DFT results

GaSe (space group P-6m2), sheet, 2 layers
functional: HSE06@PBE
ionization energy: 5.82 eV
expt.: GaSe (P-6m2): ionisation energy 5.4 eV (ultraviolet photoemission in ultrahigh vacuum)

hexagonal AgAl (space group P-6m2, hexagonal), neutral point defect Al_Ag, 36-atom cell
functional: DFT-PBEsol
electronic density of states near the Fermi level (within about 0.4 eV): 0.287 states/eV per atom